tetragonal ordered InAs0.5P0.5 in #115; DFT (PBE); density 4.962 g/cc; mean nearest-neighbor separation 2.617 Å; unit-cell parameter a 4.297 Å; unit-cell edge length c 6.080 Å; average In-site bond length (4 nearest neighbors) 2.632 Å
quicklime; DFT (r2SCAN) (remark: without LO-TO splitting); highest Γ-point phonon frequency 289 cm-1 [experimental value: highest zone-centre phonon 311 cm⁻¹]
orthorhombic Ta3HfSi4 in #25; DFT (PBEsol); atomic volume 16.0 Å³ per atom
rhombohedral magnesium zirconate in #161; hybrid DFT (HSE06); computed direct band gap 6.434 eV
orthorhombic SZO in #74; DFT (PBE); computed Eg 3.58 eV
tetragonal ordered Zn0.5Hg0.5Te in #115, +1.5% biaxial strain parallel to (001); rSCAN; computed Eg 0.53 eV
orthorhombic AgScSe2 in #19; DFT (r2SCAN); atomic volume 22.4 Å³ per atom
AgAu2N in P4/mmm; SevenNet-l3i5 (machine-learned potential); ΔEf 0.74 eV atom⁻¹
monoclinic SnGe2N4 in #11, -0.5% biaxial strain parallel to (100); DFT (r2SCAN); strain energy Es 0.686 meV per atom; average in-plane stress (σxx + σyy)/2 (tensile > 0) -1.409 GPa
double perovskite RuLa2LiO6, +1.5% biaxial strain parallel to (100), zero out-of-plane strain; DFT (PBE) (remark: not the ground state); magnetic moment 0.30 μB per atom
MoP in P63/mmc; DFT (PBEsol); atomic volume 14.1 Å³ per atom [experimental value: MoP (P-6m2): volume 14.35 Å³/atom (diffraction)]
monoclinic ordered Sc0.5In0.125Al0.25Ga0.125N in #10, ε_[010] = +1%, uniaxial; DFT (PBEsol); distance from nitrogen to the furthest atom in its first coordination sphere 2.322 Å; avg. transverse strain εT -0.209 %